DFT results

Compound	Space group	System	Theory	Remark	Result	experiment
monoclinic Ta3Nb2C5	C2/m	+1.2% biaxial strain parallel to (001)	DFT-PBE	-	lattice constant a 10.64 Å; lattice constant b 3.204 Å; lattice constant c 7.733 Å; density 11.44 g/cm³; mean distance to the nearest neighbour 2.231 Å; shortest distance from C to its first shell of neighbours 2.221 Å	-
trigonal RuNiCu	P3m1	cell parameters taken from CoNiCu	DFT-PBEsol	-	resistivity times mean free path, ρλ (along c) 8.244 10⁻¹⁶ Ω m²	-
ZrO2	P42/nmc	+2.25% shear strain between [110] and [001]	HSE06@PBE	-	calculated band gap 6.10 eV	unstrained ZrO2 (tetragonal, P42/nmc): band gap = 5.8 eV
trigonal SnGe	P-3m1	-	DFT-PBEsol	-	lattice constant a 4.284 Å; lattice constant c 7.204 Å; density 5.550 g/cm³; mean distance to the nearest neighbour 2.612 Å; shortest distance from Sn to another atom 2.651 Å	-
wurtzite AlP	-	-1.2% biaxial strain parallel to (11-20)	WC	-	volume 20.4 Å³ per atom	-
Fe6PtNi	P4/mmm	-0.75% biaxial strain in the (110) plane	DFT (LDA)	-	calculated band gap 0.00 eV	-
trigonal PbSi3C3Sn	P3m1	-1.6% biaxial strain parallel to (0001)	r2SCAN+rVV10	doubtful: the k-mesh, or the interpolation on it, may be too coarse	density of states within about 0.2 eV of the Fermi level 0.164 states/eV per atom	-
trigonal Sc2GaN3	P-3m1	-	WC	-	hole mass (harmonic mean over directions) 0.676 m_e	-
rhombohedral La2NiZnS6	R-3	-	DFT-PBE	-	volume 20.0 Å³ per atom	-
tetragonal Mg3ZnSe4	P4/mmm	-	PBE+D3	-	formation energy -1.09 eV per atom	-
orthorhombic WTiSi4	Cmme	-	DFT-r2SCAN	-	formation energy -0.34 eV per atom	-
ScSbSeTe2	-	sheet	MACE-MPA-0 (machine-learned potential)	-	lowest optical phonon at the zone centre (negative if imaginary) 49.47 cm⁻¹	-
monoclinic HfPtS4	P2/m	-	SevenNet-0+D3(BJ) (machine-learned potential)	-	shear modulus (Hill average) 15.97 GPa; Young's modulus (Hill average) 43.60 GPa; Poisson's ratio (Hill average) 0.365	-
Ti3Mo3C2N4	P-3m1	-	DFT-PBE	-	calculated band gap 0.00 eV	-
wurtzite ZnO	-	-1% uniaxial deformation along [0001]	DFT-PBE	-	energy relative to the unstrained cell 0.575 meV/atom; uniaxial stress, positive in tension -1.341 GPa	-
LaFeRhGe4	Pnma	-	DFT-PBE	-	volume 17.8 Å³ per atom	-
α-CuAlCl4	-	-	DFT-PBEsol	-	formation energy -1.20 eV per atom	-
monoclinic GeSi5N8	Pm	-1% biaxial strain parallel to (010)	PET-OMAD-S (machine-learned potential)	-	volume 10.6 Å³ per atom	-
paraelectric LiNbO3	R-3c	-	DFT-PBEsol	-	lattice constant a 5.182 Å; lattice constant c 13.65 Å; density 4.641 g/cm³; mean distance to the nearest neighbour 1.970 Å	a = 5.138, c = 13.499 Å (diffraction); LiNbO3 (trigonal 3m, R3c): density = 4.64 g/cm³ (single crystal)
orthorhombic Sn2SSe	Pmm2	+0.75% uniaxial deformation along [001]	DFT-PBE	-	lattice constant a 4.183 Å; lattice constant b 5.966 Å; lattice constant c 4.330 Å; density 5.356 g/cm³; mean distance to the nearest neighbour 2.846 Å; shortest distance from Sn to its first shell of neighbours 2.769 Å	-
PbNi2TlF9	C2/c	-	PBE+U	-	formation energy -2.33 eV per atom	-
tetragonal Na4LiBr5	I4/mmm	-	DFT-r2SCAN	-	lowest optical phonon at the zone centre (negative if imaginary) -75.65 cm⁻¹	-
rhombohedral GeSe	R3m	-	DFT-PBE	-	shear modulus (Hill average) 24.69 GPa; Young's modulus (Hill average) 60.32 GPa; elastic constant C11 97.83 GPa; elastic constant C12 24.26 GPa; elastic constant C13 21.49 GPa	-
tetragonal CsPbBr2I	P4/mmm	+1.6% biaxial strain parallel to (100)	DFT-PBEsol	-	volume 44.7 Å³ per atom	-
L10 FePt	P4/mmm	+1.5% biaxial strain parallel to (001)	PET-OMat-S (machine-learned potential)	-	lowest optical phonon at the zone centre (negative if imaginary) 184.8 cm⁻¹	-
B2 LuAu	-	-	SCAN	-	volume 20.8 Å³ per atom	volume = 21.35 Å³/atom (diffraction)
face-centered cubic Co	-	-	SevenNet-0 (machine-learned potential)	-	shear modulus (Hill average) 56.41 GPa; Young's modulus (Hill average) 146.7 GPa; elastic constant C11 168.6 GPa; elastic constant C12 99.55 GPa; elastic constant C44 78.39 GPa; Poisson's ratio (Hill average) 0.300	Young's modulus = 199.7 GPa (β (fcc), 298 K), C11 = 225 GPa (298 K), C12 = 160 GPa (298 K), C44 = 92 GPa (298 K), Poisson's ratio = 0.337 (β (fcc), 298 K); Co (ε, hexagonal, P63/mmc): shear modulus = 76 GPa
monoclinic Mg3Bi2S2Cl8	C2/m	-	r2SCAN+D3(BJ)	-	mean distance from the Mg site to its 2 nearest neighbours 2.367 Å	-
tetragonal MnCoAl2	P4/mmm	-	rVV10	doubtful: it includes the strain energy of another functional's geometry	formation energy -0.41 eV per atom	-
orthorhombic Al3PAs2	Imm2	-	PET-OMat-S (machine-learned potential)	-	shear modulus (Hill average) 41.68 GPa; Young's modulus (Hill average) 104.8 GPa	-
cubic perovskite BaZrO3	-	-	DFT-PBE	-	calculated band gap 3.28 eV	band gap = 4.93 eV (powder, diffuse reflectance)
CsCl-type PdMg	-	-	DFT (LDA)	-	formation energy -0.76 eV per atom	-